Calculated properties

| compound | space group | system | experiment | functional | remark | atomic volume [Å³ per atom] |
|---|---|---|---|---|---|---|
| BePb4SSe4 | I4mm | - | - | DFT-PBE | - | 27.9 |
| Ta2W2S3Se5 | P3m1, No. 156 | - | - | PBE+D3(BJ) | - | 19.6 |
| SrAg2Si2 | I4/mmm | - | volume = 20.11 Å³/atom (diffraction) | PET-OMAD-S (machine-learned potential) | - | 19.5 |
| PbSnPBi | R3m, No. 160 | - | - | PET-MAD-S 1.6+D3(BJ) (machine-learned potential) | - | 37.3 |
| AlScLa2O6 | R-3, No. 148 | (0001) plane strained biaxially by -2% | - | PET-OMat-S (machine-learned potential) | - | 12.0 |
| Zn3S2Se | I-4m2, No. 119 | - | - | DFT-PBEsol | - | 20.2 |
| GeSi3C3Sn | P3m1, No. 156 | at 1.5 GPa | - | rev-vdW-DF2 | - | 14.0 |
| Ga3AlP4 | Amm2 | +1% biaxial strain in the (001) plane | - | PET-OMAD-S (machine-learned potential) | - | 20.4 |
| InSc2YN4 | I4/mmm, No. 139 | - | - | DFT-PBEsol | - | 12.4 |
| SrTiO3 | Amm2 | - | SrTiO3 (Pm-3m): volume = 11.91 Å³/atom (diffraction) | rigid-ion Morse (force field) | doubtful | 12.1 |
| caesium tetrachloromercurate | P21, No. 4 | (010) plane strained biaxially by -1.6% | unstrained Cs2HgCl4 (Pnma): volume = 35.14 Å³/atom (diffraction) | DFT-PBEsol | - | 35.1 |
| Cu2NF | P-4m2, No. 115 | (001) plane strained biaxially by +1.5% | - | PET-OMat-S (machine-learned potential) | - | 12.1 |
| TaScCl8 | P2, No. 3 | - | - | PET-OMat-S+D3(BJ) (machine-learned potential) | - | 26.4 |
| AlSc2Y3N6 | P3m1, No. 156 | uniaxially strained by +2.4% along [11-20] | - | DFT-PBE | - | 12.8 |
| TiPbO2S | P4/mmm, No. 123 | - | - | DFT-PBE | - | 15.7 |
| paraelectric LN | - | (0001) plane strained biaxially by -1.5% | unstrained LiNbO3 (R-3c): volume = 10.29 Å³/atom (diffraction) | DFT-PBEsol | - | 10.4 |
| Al6Ni3Rh2Pt | Pmm2, No. 25 | (100) plane strained biaxially by +3% | - | DFT-PBEsol | - | 13.1 |
| GeSi11 | Pmm2, No. 25 | uniaxially strained by +2% along [010] | - | DFT (LDA) | - | 20.2 |
| AgNCO | R3m, No. 160 | - | - | DFT (LDA) | doubtful: it relaxed to a cell whose proportions differ from the given one's by over 8% | 13.0 |
| Y2OTe2 | P-6m2, No. 187 | - | - | DFT-PBE | - | 27.9 |
| gold | Im-3m, No. 229 | - | Au (Fm-3m): volume = 16.88 Å³/atom (293 K, diffraction) | EAM (force field) | - | 16.7 |
| ordered In0.4Ga0.6N | R3m, No. 160 | - | - | DFT-PBEsol | - | 13.0 |
| cuprite-type argentous oxide | - | (110) plane strained biaxially by -1.6% | unstrained Ag2O (Pn-3m): volume = 17.50 Å³/atom (diffraction) | DFT-PBEsol | - | 17.3 |
| NiPt | P-6m2 | +3.6% uniaxial strain along [0001] | - | DFT-PBEsol | - | 13.2 |